| compound | space group | measured | theory | result |
|---|---|---|---|---|
| rock-salt ScAs | Fm-3m | volume = 20.39 Å³/atom (diffraction) | GGA-PBEsol | atomic volume 19.8 A^3/atom |
| Ta3HfB8 | P6/mmm, #191 | - | GGA-PBEsol | bulk elastic modulus 306 GPa |